Computed values

crystal & space group & system & method & result & expt. \\
\hline
ordered Hf$_{0.5}$Ti$_{0.5}$B & P2$_{1}$/m & biaxially strained by -1% in the (001) plane & DFT (PBE) & cell parameter a 4.717 Å; lattice constant b 3.116 Å; lattice constant c 6.404 Å; density 8.751 g cm⁻³; average nearest-neighbor distance ⟨d$_{NN}$⟩ 2.131 Å; minimum first-shell distance around B 1.840 Å & - \\
Mo2S3Se & P-3m1 & - & PBE+D3(BJ) & cell parameter a 3.179 Å; lattice constant c 24.49 Å; density 5.687 g cm⁻³; average nearest-neighbor distance ⟨d$_{NN}$⟩ 2.421 Å & - \\
Hf$_{4}$N$_{3}$ & I4/mmm & biaxially strained by +0.5% in the (001) plane & r2SCAN meta-GGA & cell parameter a 4.538 Å; lattice constant c 9.057 Å; density 13.46 g cm⁻³; average nearest-neighbor distance ⟨d$_{NN}$⟩ 2.227 Å; minimum first-shell distance around Hf 2.176 Å; largest Hf–ligand distance in the first coordination shell 2.271 Å & - \\
rock-salt NaCl & Fm-3m & - & DFT (PBE) & cell parameter a 5.693 Å; density 2.103 g cm⁻³; average nearest-neighbor distance ⟨d$_{NN}$⟩ 2.847 Å & a = 5.64 Å (cubic), density = 2.163 g/cm³ (halite, at STP) \\
EuNi$_{2}$As$_{2}$ & I4/mmm & biaxially strained by -1.6% in the (001) plane & DFT (PBE) & cell parameter a 4.043 Å; lattice constant c 10.33 Å; density 8.242 g cm⁻³; average nearest-neighbor distance ⟨d$_{NN}$⟩ 2.523 Å; minimum first-shell distance around As 2.363 Å; largest As–ligand distance in the first coordination shell 2.363 Å & unstrained EuNi2As2 (tetragonal ThCr2Si2-type, I4/mmm): a = 4.114, c = 10.091 Å (single crystal, 300 K, diffraction) \\
KSn4P3O12 & R3c & -1.2% biaxial strain in the (0001) plane & DFT (PBE) & cell parameter a 9.973 Å; lattice constant c 25.37 Å; density 3.642 g cm⁻³; average nearest-neighbor distance ⟨d$_{NN}$⟩ 1.736 Å; minimum first-shell distance around O 1.550 Å; largest O–ligand distance in the first coordination shell 1.559 Å & unstrained KSn4P3O12 (R3c): a = 9.712, c = 24.363 Å (X-ray diffraction), density = 3.999 g/cm³ (X-ray density, X-ray diffraction) \\
ordered Hg$_{0.25}$Zn$_{0.75}$S & Pm & biaxially strained by +3% in the (010) plane & r2SCAN meta-GGA & cell parameter a 6.601 Å; lattice constant b 3.781 Å; lattice constant c 6.981 Å; density 5.003 g cm⁻³; average nearest-neighbor distance ⟨d$_{NN}$⟩ 2.384 Å; minimum first-shell distance around Zn 2.331 Å & - \\
In$_{2}$GaPAs$_{2}$ & P3m1 & - & DFT (PBEsol) & cell parameter a 4.156 Å; lattice constant c 10.21 Å; density 5.222 g cm⁻³; average nearest-neighbor distance ⟨d$_{NN}$⟩ 2.506 Å; minimum first-shell distance around In 2.539 Å; largest In–ligand distance in the first coordination shell 2.640 Å & - \\
WMo2ReS8 & P-6m2 & +1.2% biaxial strain in the (0001) plane & PBE+D3(BJ) & cell parameter a 3.184 Å; lattice constant c 23.88 Å; density 6.481 g cm⁻³; average nearest-neighbor distance ⟨d$_{NN}$⟩ 2.406 Å; minimum first-shell distance around Mo 2.408 Å; largest Mo–ligand distance in the first coordination shell 2.409 Å & - \\
Na$_{5}$H$_{7}$Se$_{4}$O$_{18}$ & P-1 & biaxially strained by -1.2% in the (010) plane & r2SCAN meta-GGA & cell parameter a 5.852 Å; lattice constant b 7.281 Å; lattice constant c 9.717 Å; density 3.089 g cm⁻³; average nearest-neighbor distance ⟨d$_{NN}$⟩ 1.500 Å; minimum first-shell distance around Na 2.263 Å & Na5H7Se4O18 (P-1): a = 5.954 Å (diffraction, on the paper's own axes) \\
CdZn$_{5}$O$_{6}$ & Cm & uniaxial [100] strain of -1% & DFT (PBE) & cell parameter a 12.16 Å; lattice constant b 3.343 Å; lattice constant c 7.974 Å; density 5.666 g cm⁻³; average nearest-neighbor distance ⟨d$_{NN}$⟩ 2.013 Å; minimum first-shell distance around O 1.972 Å & - \\
CaAg & Cmcm & biaxially strained by +1% in the (001) plane & r2SCAN meta-GGA & cell parameter a 4.156 Å; lattice constant b 11.43 Å; lattice constant c 4.578 Å; density 4.519 g cm⁻³; average nearest-neighbor distance ⟨d$_{NN}$⟩ 3.013 Å; minimum first-shell distance around Ag 2.838 Å & CaAg (Cmcm): a = 4.08, b = 11.48, c = 4.65 Å (diffraction, on the paper's own axes) \\
R8 germanium & R-3 & - & DFT (PBE) & cell parameter a 10.02 Å; lattice constant c 5.970 Å; density 5.575 g cm⁻³; average nearest-neighbor distance ⟨d$_{NN}$⟩ 2.512 Å; minimum first-shell distance around Ge 2.507 Å; largest Ge–ligand distance in the first coordination shell 2.562 Å & Ge (Fd-3m): density = 5.323 g/cm³ (at STP) \\
CuAlCr4S8 & F-43m & +1% uniaxial strain along [111] & DFT (PBE) & cell parameter a 9.977 Å; density 3.712 g cm⁻³; average nearest-neighbor distance ⟨d$_{NN}$⟩ 2.324 Å; minimum first-shell distance around Al 2.296 Å; largest Al–ligand distance in the first coordination shell 2.305 Å; mean transverse strain ε$_{trans}$ -0.273 % & unstrained CuAlCr4S8 (F-43m): a = 9.941 Å (300 K, synchrotron powder XRD) \\
Si2GeO6 & C222 & - & DFT (PBEsol) & cell parameter a 5.143 Å; lattice constant b 9.047 Å; lattice constant c 5.670 Å; density 2.830 g cm⁻³; average nearest-neighbor distance ⟨d$_{NN}$⟩ 1.630 Å; minimum first-shell distance around O 1.615 Å & - \\
molybdenum ditelluride (MoTe$_{2}$) & P2$_{1}$/m & - & PBE+D3(BJ) & cell parameter a 6.337 Å; lattice constant b 3.468 Å; lattice constant c 13.27 Å; density 8.020 g cm⁻³; average nearest-neighbor distance ⟨d$_{NN}$⟩ 2.729 Å; interaxial angle β in the conventional cell 94.10 ° & a = 6.313, b = 3.471, c = 13.805 Å (powder XRD, on the paper's own axes), density = 7.67 g/cm³ (β, monoclinic) \\